Task: estimate the HSEsol result for LuSeH (space group P-6m2).
Answer: calculated direct gap E<sub>g</sub>,dir 2.606 eV and median optical transition energy 6.076 eV

Q: What does rVV10 give for cubic F6 Li1 N1 Rb2 (space group Fm-3m)?
A: The calculated direct gap E<sub>g</sub>,dir is 2.831 eV.

Q: What does optB88-vdW give for tetragonal Al4 B1 P5 (space group I-4m2)?
A: The calculated direct gap E<sub>g</sub>,dir is 1.093 eV.

Task: estimate the GLLB-SC result for triclinic S4 Sb1 Sr1 (space group P-1) (ε<sub>biax</sub> = +3% in the (001) plane).
Answer: calculated direct gap E<sub>g</sub>,dir 2.124 eV

Task: estimate the HSE06+D3(BJ) result for monoclinic C<sub>6</sub>H<sub>6</sub>INO (space group P2<sub>1</sub>).
Answer: calculated direct gap E<sub>g</sub>,dir 4.620 eV, orientationally averaged effective hole mass (harmonic average) 1.812 mₑ, isotropic shear modulus μ (Hill approximation) 5.49 GPa, Hill-averaged Young's modulus 14.26 GPa and Poisson's ratio from the Hill-averaged bulk and shear moduli 0.298

Q: What does HSE06 give for monoclinic C1 Cu1 N1 O1 (space group Cm) (uniaxial [010] strain of +2.4%)?
A: The calculated direct gap E<sub>g</sub>,dir is 4.360 eV.

Task: estimate the rVV10 result for monoclinic F4 Ge1 (space group C2/c) (ε<sub>biax</sub> = +3% in the (010) plane).
Answer: calculated direct gap E<sub>g</sub>,dir 5.119 eV

Task: estimate the HSE06 result for tetragonal Ge3 Se2 Sn1 Te2 (space group P4mm) (uniaxial ε_[110] = +1.6%, ε<sub>⊥</sub> = 0).
Answer: calculated direct gap E<sub>g</sub>,dir 0.674 eV, energy difference ΔE with respect to the unstrained lattice 3.454 meV/atom and uniaxial tensile stress (negative in compression) 2.090 GPa

Task: estimate the CAM-B3LYP result for trigonal Ba1 Bi1 O6 P1 (space group P312).
Answer: calculated direct gap E<sub>g</sub>,dir 5.940 eV

Q: What does HSE06 give for rhombohedral O6 Sn1 Sr1 Ti2 (space group R3)?
A: The calculated direct gap E<sub>g</sub>,dir is 3.437 eV and the orientationally averaged effective hole mass (harmonic average) is 0.863 mₑ.

Q: What does HSE06 give for Lu2Sc3Ga2N7 (space group I4mm)?
A: The calculated direct gap E<sub>g</sub>,dir is 1.054 eV.

Q: What does HSEsol give for half-Heusler TiNiGe (uniaxial [111] strain of +1.6%)?
A: The calculated direct gap E<sub>g</sub>,dir is 1.742 eV, the orientationally averaged effective hole mass (harmonic average) is 0.729 mₑ, the energy difference ΔE with respect to the unstrained lattice is 2.987 meV/atom and the uniaxial tensile stress (negative in compression) is 4.327 GPa.

Q: What does DD-RSH-CAM give for tetragonal Br5 Cs2 O1 Ta1 (space group I4mm) (fixed Cs<sub>2</sub>TaOCl<sub>5</sub> cell)?
A: The calculated direct gap E<sub>g</sub>,dir is 4.234 eV.

Task: estimate the r²SCANh result for triclinic Cu2 Hg1 S2 Se1 Si1 Te1 (space group P1) (ε<sub>biax</sub> = -4.5% in the (001) plane).
Answer: calculated direct gap E<sub>g</sub>,dir 1.434 eV

Task: estimate the HSE06 result for trigonal O6 P1 Pt1 Tl1 (space group P312) (fixed TlPtAsO<sub>6</sub> cell).
Answer: calculated direct gap E<sub>g</sub>,dir 1.826 eV

Task: estimate the HSE06+D3(BJ) result for triclinic C<sub>7</sub>H<sub>6</sub>N<sub>4</sub>S (space group P-1) (under an applied pressure of 1 GPa).
Answer: calculated direct gap E<sub>g</sub>,dir 2.845 eV

Task: estimate the DD-r²SCANH result for triclinic Al2 C6 Cl10 N2 S4 (space group P-1) (uniaxial [001] strain of -2%).
Answer: calculated direct gap E<sub>g</sub>,dir 2.498 eV

Q: What does DD-r²SCANH give for LiP3O8 (space group C2/m)?
A: The calculated direct gap E<sub>g</sub>,dir is 9.261 eV and the median optical transition energy is 18.01 eV.

Q: What does HSE06 give for perovskite KTaO<sub>3</sub> (ε<sub>biax</sub> = +2% in the (110) plane)?
A: The calculated direct gap E<sub>g</sub>,dir is 3.958 eV, the energy difference ΔE with respect to the unstrained lattice is 12.78 meV/atom and the mean biaxial stress (tension positive) is 7.969 GPa.
Experiment gives unstrained KTaO3 (Pm-3m) a smallest direct gap of 4.35 eV (single crystal, spectroscopic ellipsometry).

Task: estimate the HSE06 result for monoclinic Hf1 Pt1 S6 Ti1 (space group Cm) (fixed HfZrPtS<sub>6</sub> cell).
Answer: calculated direct gap E<sub>g</sub>,dir 1.549 eV

Q: What does sX-LDA give for monoclinic H1 I3 (space group P2<sub>1</sub>/m) (under an applied pressure of 1.5 GPa)?
A: The calculated direct gap E<sub>g</sub>,dir is 0.981 eV.

Q: What does HSE06+D3(BJ) give for triclinic C<sub>12</sub>H<sub>12</sub>N<sub>2</sub>Te<sub>2</sub> (space group P-1) (uniaxial ε_[001] = +3%, ε<sub>⊥</sub> = 0)?
A: The calculated direct gap E<sub>g</sub>,dir is 2.154 eV and the orientationally averaged effective hole mass (harmonic average) is 1.389 mₑ.

Task: estimate the LDA result for monoclinic O8 Sc4 Si1 (space group C2/m).
Answer: calculated direct gap E<sub>g</sub>,dir 3.465 eV

Q: What does HSE06 give for tetragonal Ge1 Hf1 O4 (space group I-4m2)?
A: The calculated direct gap E<sub>g</sub>,dir is 5.260 eV.